Crystal	Symmetry	Case	Theory	Mean atomic volume [Å^3/atom]	measured
fluorite calcium fluoride	-	(110)-plane biaxial strain: +3%	r²SCAN+D3(BJ)	13.7	unstrained CaF2 (Fm-3m): volume 13.59 Å³/atom (diffraction)
orthorhombic Al3GaPNAs2	Amm2	-	DFT-PBEsol	18.8	-
CuAu-ordered copper indium sulfide	P-4m2	(001)-plane biaxial strain: -1%	DFT-HSE06	21.4	unstrained CuInS2 (I-42d): volume 21.04 Å³/atom (diffraction)
orthorhombic Ti8PbGe3 (titanium lead germanide)	Imm2	at 5 GPa	DFT-PBEsol	15.5	-
cubic NaAg3ZrSe4 (sodium silver zirconium selenide)	P-43m	-	DFT (LDA)	25.9	-
B2 rhodium aluminide	Pm-3m	-	CHGNet 0.3.0 (machine-learned potential)	13.6	-
L21 MnFe2Si	-	-	vdW-DF-cx	10.6	volume 10.92 Å³/atom (diffraction)
rhombohedral Ca2Co3Au intermetallic	R-3m	-	CHGNet 0.3.0 (machine-learned potential)	17.2	-
ScPd4InGa2	P4/mmm	-	DFT-HSE06	16.1	-
La3AuGa2	P4/mmm	-	DFT-PBEsol	25.5	-
cubic Ca2ScNbO6 (calcium scandium niobium oxide)	Fm-3m	-	DFT-HSE06	12.7	-
orthorhombic Pt2CuIn intermetallic	Cmmm	-	DFT-r2SCAN	15.5	-